Computed values

Crystal; Space group; System; lab value; Method; Atomic volume [Å³/atom]
NaInHfF₆; P312; -; -; PBEsol; 18
W₄PdGaS₈; F4̄3m; -; -; PBEsol; 18
Bi₃RuTi₂O₉; P3̄m1; -; -; PBEsol; 12
CsCdCO₃H; P6̄m2; -; -; vdW-DF-cx; 15
Cu₄ZnCdGe₂S₂Se₆; Cm; under 3 GPa; -; r2SCAN; 21
Rb₄HfS₄; I4̄2m; -; -; r2SCAN; 45
C7H12Cl6N6O6; C2; at 1 GPa; C7H12Cl6N6O6 (C2) at ambient pressure: volume = 12.30 Å³/atom (295 K, diffraction); rVV10; 11
TiZr₃SSe₇; P3m1; -; -; r²SCAN+D3(BJ); 24